- RuPtNiAl3 intermetallic (P4mm): LDA density of states within about 0.2 eV of the Fermi energy 0.295 states/eV per atom
- Bi2ScFeO6 (bismuth scandium iron oxide) (R3), biaxial ε∥ = +1%, (11-20) plane: PBEsol c-axis length 14.21 Å, mass density 7.801 g/cc, mean nearest-neighbor separation 2.056 Å, smallest first-neighbour distance of scandium 2.038 Å, longest Sc–neighbour distance in the first coordination sphere 2.204 Å, (11-20) out-of-plane strain -0.840 %
- CuBiSCl2 (Cmcm), under uniaxial strain of +2% in the [100] direction, other dimensions fixed: PET-OMat-S+D3(BJ) (machine-learned potential) total energy per atom referenced to zero strain 1.773 meV atom⁻¹, uniaxial tensile stress (negative in compression) 1.321 GPa
- AuAg2CuIn12 intermetallic (Pmm2), biaxial ε∥ = +0.8%, (100) plane: PET-OMat-S (machine-learned potential) total energy per atom referenced to zero strain 0.304 meV atom⁻¹, average in-plane stress (tensile positive) 0.222 GPa
- GaVO4 (Pmc21): PBEsol (remark: doubtful: it includes the strain energy of another functional's geometry) ΔHf -2.0 eV/atom
- D019 V3Sn: PBE mass density 7.208 g/cc, mean nearest-neighbor separation 2.608 Å, unit-cell parameter a 5.650 Å, c-axis length 4.526 Å, mean distance between the vanadium site and the 12 closest atoms 2.793 Å; vs lab value: a = 5.694, c = 4.555 Å (diffraction)
- ZnSiSb2 (P4/mmm): PBEsol (remark: doubtful) Fermi velocity averaged over the Fermi surface 10.53 10⁵ m/s
- Ga8PAs6Sb (Pmm2), biaxial ε∥ = +1%, (001) plane: HSE06@PBE theoretical band-gap energy 1.0 eV
- Ru4Pd (P-3m1): PET-OMat-S (machine-learned potential) c44 93.31 GPa, νH 0.288, longitudinal sound speed in the polycrystalline material 5.973 km s⁻¹, polycrystalline shear wave velocity 3.261 km s⁻¹, Debye temperature from elastic wave velocities 448.6 K
- 4H-carborundum (P63mc), +1% [0001] uniaxial strain: PBEsol electron effective mass 0.35 m_0; vs lab value: unstrained SiC (4H, P63mc): electron mass 0.4 m_e (per valley with 3 valleys, used for Richardson constant on (0001))
- tin(IV) nitride (Sn3N4) (I-43d): PBEsol VRH shear modulus G 39.49 GPa, isotropic Young's modulus in the Voigt–Reuss–Hill (VRH) scheme 101.0 GPa, c11 97.01 GPa, c12 65.71 GPa, c44 72.03 GPa; vs lab value: Sn3N4 (γ, spinel, Fd-3m): shear modulus 64 GPa (nanoindentation)
- γ-TiCu (P4/nmm), -1% biaxial strain in the (100) plane: PBEsol D(EF) 0.610 states/eV per atom, Fermi velocity averaged over the Fermi surface 3.883 10⁵ m/s, total energy per atom referenced to zero strain 1.755 meV atom⁻¹, average in-plane stress (tensile positive) -1.767 GPa
- ordered Al0.5Sc0.5N (P4/mmm): PBE electron effective mass 0.24 m_0
- platinum monosilicide (PtSi) (Pnma), cell parameters taken from NiSi: PBE density of states within about 0.4 eV of the Fermi energy 0.211 states/eV per atom
- dhcp palladium, biaxial ε∥ = +3%, (0001) plane: WC density of states within about 0.2 eV of the Fermi energy 2.330 states/eV per atom
- BaCaTi2O6 (barium calcium titanium oxide) (P4/mmm), cell parameters taken from BaSrTi2O6: PBEsol mean nearest-neighbor separation 2.111 Å, mean distance between the calcium site and the 12 closest atoms 2.736 Å